K2U2MoO10 (P21/c): theory against experiment

Volume
- calculated, r2SCAN: 17.49 Å³/atom
- experiment: 17.03 Å³/atom (diffraction)